First-principles data

VPt$_{2}$S$_{6}$ (space group R-3, no. 148), spins alternating (0001) planes; rVV10; average volume per atom 19.0 Å³ per atom
Ge3STe2 (space group Cm); DFT-PBEsol; lowest Γ-point phonon frequency excluding acoustic modes (imaginary reported as negative) 50.31 1/cm
Ta$_{2}$MnSe$_{4}$ (space group C2/m, no. 12), spins up-up-down; v2-sregTM; density of electronic states g(E) within roughly 0.4 eV on either side of the Fermi level 0.346 states/eV per atom; DOS spin polarization near E$_{F}$ 4.97 %; largest atomic spin magnetic moment 4.031 μB
Ba2Mo2PO5 (space group P4/mmm); DFT-HSE06; calculated band gap E$_{g}$ 0.00 eV
ordered Sc$_{2}$AgIn$_{0.5}$Al$_{0.5}$ (space group R-3m, no. 166); BLYP; density of electronic states g(E) within roughly 0.2 eV on either side of the Fermi level 0.861 states/eV per atom
TiRh6Al5 (space group Cmmm); DFT-PBEsol; average volume per atom 13.5 Å³ per atom
HfSn$_{2}$S$_{6}$ (space group P-31m, no. 162); evGW0@r2SCAN; calculated band gap E$_{g}$ 1.79 eV
Na2PbI4 (space group Imma), Imma order with 62% unlike pairs; MS2 (remark: doubtful: it includes the strain energy of another functional's geometry); formation energy from the elements -1.10 eV/atom
Ba$_{3}$SrNb$_{2}$O$_{9}$ (space group P-3m1, no. 164), +1.2% uniaxial strain along [11-20]; DFT-r2SCAN (remark: doubtful: the result may have an error that comes from the set-up or the analysis); CBM effective mass 0.91 m₀
cubic strontium tin oxide (space group Pm-3m, no. 221), +3% biaxial strain in the (111) plane; AM05; CBM effective mass 0.17 m₀
AuCuSb$_{2}$O$_{2}$Se$_{2}$ (space group P-4m2, no. 115); TM; formation energy from the elements -0.59 eV/atom
GeSe$_{2}$ (germanium(IV) selenide) (space group I-42d, no. 122); DFT-PBEsol; calculated minimum direct energy gap 1.599 eV; vs expt.: GeSe2 (P21/c): band gap 2.5 eV (crystalline)
BaCo$_{2}$F$_{6}$ (space group P-31m, no. 162); HSE12 (remark: doubtful: the run may have ended in a false, metastable or unconverged electronic or spin state); median optical transition energy 15.04 eV
Li$_{2}$ZnSiTe$_{4}$ (space group P1, no. 1); DFT-HSE06; calculated band gap E$_{g}$ 1.42 eV
SrTiIrAl (space group F-43m, no. 216); B1WC (remark: without LO-TO splitting); highest-frequency Γ mode without LO–TO splitting 286 1/cm
CoIn$_{2}$ (space group Fddd, no. 70), -0.75% uniaxial strain along [001]; HISS; average volume per atom 17.5 Å³ per atom; vs expt.: unstrained CoIn2 (Fddd): volume 18.46 Å³/atom (diffraction)